Crystal  Symmetry  System  Method  Remark  Enthalpy of formation [eV per atom]  measured
Sr2PtZn  R3m  -  DFT (r2SCAN)  -  -0.65  -
SbSeO  I4/mmm, no. 139  -  r2SCAN+D3(BJ)-ATM  -  -0.69  -
mercury cadmium selenide HgCd₄Se₅  R3m, no. 160  -  DFT (r2SCAN)  -  -0.66  -
Y2Ti3MnAl4C2  Fmmm  -  vdW-DF-cx  not the ground state; doubtful: it includes the strain energy of another functional's geometry  -0.38  -
calcium tin telluride Ca₂SnTe₃  Immm, no. 71  -  PET-OMAD-S (machine-learned potential)  -  -1.18  -
iridium germanide IrGe  P2₁3, no. 198  -  DFT (r2SCAN)  -  -0.13  IrGe (Pnma): formation enthalpy = -66.2 kJ/mol (by direct synthesis calorimetry)
TiAg₂ intermetallic  P4/nmm, no. 129  -  OFR2  doubtful: it includes the strain energy of another functional's geometry  -0.03  -
FePt intermetallic  Pmma, no. 51  -  PET-OMat-S (machine-learned potential)  -  -0.21  FePt (P4/mmm): formation enthalpy = -46 kJ/mol (high-temperature direct synthesis calorimetry)
Lu₂ZrRh intermetallic  P4/mmm, no. 123  -  PET-OMat-S (machine-learned potential)  -  -0.44  -
zirconium gallium silicide ZrGa₂Si  P4/mmm, no. 123  -  DFT (LDA)  -  -0.41  -
ZrPdNiGa intermetallic  F4̄3m, no. 216  -  DFT (r2SCAN)  -  -0.61  -
Cs3KPt2H4  P-4m2  -  r2SCAN+D3(BJ)-ATM  -  -0.39  -
indium gallium phosphide In₃GaP₄  P4̄3m, no. 215  -  hybrid DFT (HSE06)  doubtful: it includes the strain energy of another functional's geometry  -0.36  -
Ca3PbF8  Pm-3m  -  PET-MAD-S 1.6 (machine-learned potential)  -  -3.83  -
lutetium niobium oxide LuNbO₄  P2/c, no. 13  -  SOGGA  doubtful: it includes the strain energy of another functional's geometry  -3.17  -
tetragonal WPbO₄  -  I41/a before relaxation  DFT (r2SCAN)  -  -2.09  formation enthalpy = -1121 kJ/mol (tetragonal)
Ga₃InP₂As₂  Cm, no. 8  -  PBEsol+D3(BJ)  doubtful: it includes the strain energy of another functional's geometry  -0.26  -
Mg5STe4  R3m  -  MS-B86bl  doubtful: it includes the strain energy of another functional's geometry  -0.99  -
calcium indium germanide CaIn₂Ge₂  P3̄m1, no. 164  -  OFR2  -  -0.33  -
SbCrF₆  R3̄, no. 148  -  TM  doubtful: it includes the strain energy of another functional's geometry  -2.54  -
Zn2CdC3N6  C2/m  -  RPA@r2SCAN  -  0.03  -
Zr₃WSe₄Te₄  P3m1, no. 156  -  hybrid DFT (HSE06)  doubtful: it includes the strain energy of another functional's geometry  -0.84  -
AlIn₄N₂Sb₃  R3m, no. 160  -  MS0  -  0.17  -
BaSrCu₄ intermetallic  P6/mmm, no. 191  -  PET-OMat-S (machine-learned potential)  -  -0.05  -
Mo₃Si₄Ge₂  C2, no. 5  -  DFT-PBEsol  -  -0.43  -
MgAl2O4 spinel  Fd-3m  -  OFR2  -  -3.05  formation enthalpy = -2288 kJ/mol, or -3.3877 eV/atom (spinel, 298 K)
Ag2ZnSiSe4  I-4  -  r2SCAN+rVV10  doubtful: it includes the strain energy of another functional's geometry  -0.44  -
PbCr2O6  P-31m  -  DFT (r2SCAN)  -  -1.73  -
InSbSeTe2  C2/m  -  r2SCAN+rVV10  -  -0.35  -
cesium rubidium indium iodide Cs₂RbInI₄  P2/m, no. 10  -  DFT (r2SCAN)  -  -1.56  -
titanium silicide Ti₃Si₅  P6̄2m, no. 189  -  hybrid DFT (HSE06)  -  -0.43  -
SrMgCuZn intermetallic  R3m, no. 160  -  MACE-MPA-0 (machine-learned potential)  -  -0.13  -